## calcite-type magnesium carbonate
DFT-HSE06 results
unit-cell parameter a: 4.636 Å
unit cell dimension c: 15.080 Å
experiment: a = 4.633, c = 15.016 Å (magnesite)

## Sn2Ta2O7 (space group Fd-3m)
r2SCANh results
calculated energy gap: 2.25 eV

## β-silver monoiodide
DFT-HSE06 results
average volume per atom: 36.3 Å³ per atom
experiment: volume 34.03 Å³/atom (diffraction)

## BaLa2In2Se7 (space group Pbam)
MS2 results
average volume per atom: 27.6 Å³ per atom

## K2AgVS4 (space group Fddd, #70)
DFT-r2SCAN results
cohesive energy per atom: 3.74 eV atom⁻¹

## Co2B (dicobalt boride) (space group I4/mcm, #140)
revPBE results
formation energy: -0.23 eV atom⁻¹

## B2 ScAl (space group Pm-3m)
rVV10 results
average volume per atom: 19.1 Å³ per atom

## H3PO4 (orthophosphoric acid) (space group P2_1/c, #14)
B3LYP results
unit-cell parameter a: 6.004 Å
b lattice parameter: 4.855 Å
unit cell dimension c: 12.862 Å
beta: 96.77 degrees

## oldhamite (calcium monosulfide)
BEEF-vdW results
average volume per atom: 23.6 Å³ per atom
experiment: volume 23.03 Å³/atom (diffraction)

## tetragonal gadolinium dicarbide
HSEsol results
local spin moment on Gd: 6.96 μ_B

## ZrSiS (zirconium silicon sulfide) (space group P4/nmm, #129)
DFT-PBE results
C33: 184 GPa
C44: 84.4 GPa
C66: 125 GPa

## K2Hg3Sn2S8 (space group Aea2)
revPBE+D3 results
formation energy: -0.57 eV atom⁻¹

## orthorhombic bismuth orthoniobate
revPBE+D3 results
remark: of the electrons alone, at long wavelengths
n: 2.46
birefringence: 0.144

## perovskite potassium zinc trifluoride
PET-MAD, Reuss's bound at 300 K, on a structure that the potential relaxed and DFT didn't results
K0: 78 GPa
experiment: bulk modulus 80 GPa (adiabatic)

## BaTiSi3O9 (space group P-6c2)
DFT-r2SCAN results
C33: 223 GPa
C44: 59.3 GPa
C66: 63.6 GPa

## rock-salt silver monobromide (space group Fm-3m, #225)
DFT-r2SCAN results
formation energy: -0.44 eV atom⁻¹
experiment: formation enthalpy -23.78 kcal/mol (298.15 K)